{"compound": "tantalum titanium carbide Ta5TiC6", "space_group": "C2/m, No. 12", "system": "under biaxial strain of -1.5% in the (001) plane", "method": "DFT (r2SCAN)", "electronic density of states near the Fermi level (within about 0.4 eV) [states/eV per atom]": 0.298, "strain-induced change in total energy [meV atom⁻¹]": 10.57, "average in-plane stress (tensile positive) [GPa]": -10.33}
{"compound": "iron monoantimonide", "space_group": "Cmcm, No. 63", "system": "under biaxial strain of -1.6% in the (001) plane", "method": "DFT-LDA", "electronic density of states near the Fermi level (within about 0.4 eV) [states/eV per atom]": 0.844, "maximum spin magnetic moment on a single atom [μ_B]": 1.650}
{"compound": "zirconium aluminum nitride Zr4AlN3", "space_group": "P6_3/mmc, No. 194", "method": "LAK", "electronic density of states near the Fermi level (within about 0.4 eV) [states/eV per atom]": 0.256}
{"compound": "hafnium tantalum silicide HfTaSi", "space_group": "Pnma, No. 62", "method": "TPSS", "electronic density of states near the Fermi level (within about 0.4 eV) [states/eV per atom]": 0.498}
{"compound": "LiPdGa2", "space_group": "P4/mmm", "system": "P4/mmm order with 33% unlike pairs", "method": "AM05", "electronic density of states near the Fermi level (within about 0.4 eV) [states/eV per atom]": 0.285}
{"compound": "orthorhombic LaTiO3", "space_group": "Pnma", "method": "WC", "remark": "doubtful: the average over energy may be far from the value at the Fermi level itself, and can even change the other way", "electronic density of states near the Fermi level (within about 0.4 eV) [states/eV per atom]": 0.429}
{"compound": "intermetallic Ru4Pt2NiAl7", "space_group": "P4mm, No. 99", "system": "+2.4% uniaxial deformation along [110], cell otherwise fixed", "method": "DFT (r2SCAN)", "electronic density of states near the Fermi level (within about 0.4 eV) [states/eV per atom]": 0.428, "strain-induced change in total energy [meV atom⁻¹]": 8.312, "uniaxial stress σ (positive in tension) [GPa]": 8.202}
{"compound": "titanium tungsten molybdenum sulfide TiW2MoS8", "space_group": "P3m1, No. 156", "system": "+3% [11-20] uniaxial strain", "method": "optB88-vdW", "electronic density of states near the Fermi level (within about 0.4 eV) [states/eV per atom]": 0.140, "strain-induced change in total energy [meV atom⁻¹]": 9.134, "uniaxial stress σ (positive in tension) [GPa]": 5.252}
{"compound": "spinel nickel chromite", "space_group": "Fd-3m, No. 227", "method": "DFT (PBEsol)", "electronic density of states near the Fermi level (within about 0.4 eV) [states/eV per atom]": 0.506, "DOS spin polarization near EF [%]": 97.49, "maximum spin magnetic moment on a single atom [μ_B]": 2.225, "lab value": "NiCr2O4 (Fddd): ordered moment 1.83 μB (for Ni, 2 K, neutron powder diffraction)"}
{"compound": "copper(II) selenide", "space_group": "Cmcm, No. 63", "system": "+1.5% [001] uniaxial strain", "method": "DFT (r2SCAN)", "electronic density of states near the Fermi level (within about 0.4 eV) [states/eV per atom]": 0.337, "strain-induced change in total energy [meV atom⁻¹]": 1.459, "uniaxial stress σ (positive in tension) [GPa]": 1.644}
{"compound": "NiAs-type manganese antimonide", "system": "ferromagnetic order", "method": "DFT (PBEsol)", "electronic density of states near the Fermi level (within about 0.4 eV) [states/eV per atom]": 0.656, "DOS spin polarization near EF [%]": -14.44, "maximum spin magnetic moment on a single atom [μ_B]": 3.395, "lab value": "MnSb (NiAs type, P63/mmc): ordered moment 3.3 μB (powder, for Mn, 293 K, magnetic form factor extrapolated to zero scattering vector, neutron diffraction)"}
{"compound": "PbNbCSn", "space_group": "P3m1", "method": "DFT-LDA", "electronic density of states near the Fermi level (within about 0.4 eV) [states/eV per atom]": 0.534}
{"compound": "W3NbS4Te4", "space_group": "Pm, No. 6", "method": "r2SCAN+D3(BJ)", "electronic density of states near the Fermi level (within about 0.4 eV) [states/eV per atom]": 0.333}
{"compound": "hafnium niobium silicide HfNb3Si4", "space_group": "Pmmn, No. 59", "method": "DFT (PBEsol)", "electronic density of states near the Fermi level (within about 0.4 eV) [states/eV per atom]": 0.485}
{"compound": "YOs4P12", "space_group": "Im-3", "method": "DFT (PBEsol)", "remark": "doubtful", "electronic density of states near the Fermi level (within about 0.4 eV) [states/eV per atom]": 0.208}
{"compound": "titanium chromium nitride TiCrN2", "space_group": "P-3m1, No. 164", "system": "under biaxial strain of -1% in the (0001) plane", "method": "DFT (PBEsol)", "electronic density of states near the Fermi level (within about 0.4 eV) [states/eV per atom]": 0.637, "DOS spin polarization near EF [%]": 34.64, "maximum spin magnetic moment on a single atom [μ_B]": 2.178, "strain-induced change in total energy [meV atom⁻¹]": 3.124, "average in-plane stress (tensile positive) [GPa]": -5.107}